Simulation summary

[DFT (r2SCAN)] Ni6TiGe (space group P4/mmm, tetragonal): volume = 11 Å³ per atom
[DFT (r2SCAN)] MgRh2Sb (space group P4/mmm): volume = 16 Å³ per atom
[r2SCAN+U] CrAgLi2F8 (space group Cmmm, orthorhombic): volume = 11 Å³ per atom
[DFT (r2SCAN)] IrMn3 (space group Cmcm, orthorhombic): volume = 14 Å³ per atom
[DFT (r2SCAN)] Ir5MnNb2 (space group Amm2, orthorhombic): volume = 15 Å³ per atom
[r2SCAN+rVV10] Cs3AsCl6 (space group P21/c, monoclinic): volume = 35 Å³ per atom
[DFT (r2SCAN)] BaSrGa4O8 (space group P-31m): volume = 15 Å³ per atom
[r2SCAN+rVV10] Mg(CH2N5)2·4H2O (space group P-1, triclinic): volume = 8 Å³ per atom
[r2SCAN+rVV10] Sn2MnTe4 (space group C2/m, monoclinic): volume = 30 Å³ per atom
[DFT (r2SCAN)] EuMgRuH6 (space group F-43m): volume = 10 Å³ per atom
[r2SCAN+rVV10] PbCaK2Br6 (space group P21/c, monoclinic): volume = 34 Å³ per atom
[DFT (r2SCAN)] Al2FeSc6 (space group P-62m, hexagonal): volume = 21 Å³ per atom
[r2SCAN+U+rVV10] C12H20N2NiO12 (space group P-1): volume = 8 Å³ per atom; vs measured: volume 8.73 Å³/atom (100 K, diffraction)
[r2SCAN+U] NaNpO5P (space group C2/c, monoclinic): volume = 14 Å³ per atom
[DFT (r2SCAN)] IrLa2Ba (space group R-3m, rhombohedral): volume = 41 Å³ per atom
[DFT (r2SCAN)] RhNi2Mn (space group I-4m2, tetragonal): volume = 12 Å³ per atom
[DFT (r2SCAN)] Pt2ScGe (space group Cmcm, orthorhombic): volume = 17 Å³ per atom
[DFT (r2SCAN)] Hf2RuIr (space group P4/mmm): volume = 17 Å³ per atom
[DFT (r2SCAN)] TcCuO4 (space group Cmcm, orthorhombic): volume = 13 Å³ per atom
[DFT (r2SCAN)] Ag5Mg4Ca (space group P4/mmm, tetragonal): volume = 19 Å³ per atom
[DFT (r2SCAN)] Al2GaFe3 (space group Pmmm, orthorhombic): volume = 13 Å³ per atom
[DFT (r2SCAN)] Fe2PuAsN (space group Cmcm, orthorhombic): volume = 14 Å³ per atom
[DFT (r2SCAN)] GeO2 (germanium(IV) oxide) (space group I-4m2, tetragonal): volume = 17 Å³ per atom; vs measured: GeO2 (P42/mnm): volume 9.23 Å³/atom (diffraction)
[r2SCAN+rVV10] LiAg2AuBr6 (space group P1): volume = 27 Å³ per atom
[DFT (r2SCAN)] Y8C3OS4 (space group R-3m, rhombohedral): volume = 19 Å³ per atom
[DFT (r2SCAN)] Au2CoSc8 (space group C2/m, monoclinic): volume = 21 Å³ per atom
[DFT (r2SCAN)] Rh2FeMg (space group P4/mmm, tetragonal): volume = 14 Å³ per atom
[r2SCAN+rVV10] Hf2SbTe2 (space group P21/m, monoclinic): volume = 28 Å³ per atom
[DFT (r2SCAN)] Ga4RhHf (space group Cmcm, orthorhombic): volume = 16 Å³ per atom
[DFT (r2SCAN)] Co2HfMg (space group Fm-3m, cubic): volume = 15 Å³ per atom
[r2SCAN+rVV10] C14H12BrClN2O4 (space group P21, monoclinic): volume = 11 Å³ per atom
[r2SCAN+rVV10] AgSeF5 (space group Pnma, orthorhombic): volume = 13 Å³ per atom